When Tl2CaBr4 (space group C2/m) is calculated with SevenNet-l3i5 (machine-learned potential), the formation energy is -1.46 eV/atom. We ran rVV10 on Pt2ZrSSe5 (space group P3m1) and found that its bulk modulus is 45 GPa. We ran r2SCAN on hafnium(IV) oxide (space group Pa-3) and found that its lowest optical phonon at the zone centre (negative if imaginary) is -138.3 cm⁻¹. In experiments on PbMgF6 (R-3), the volume is 13.88 Å³/atom (diffraction). When PbMgF6 (space group Fm-3m) is calculated with PBEsol, the volume is 16.6 Å³/atom.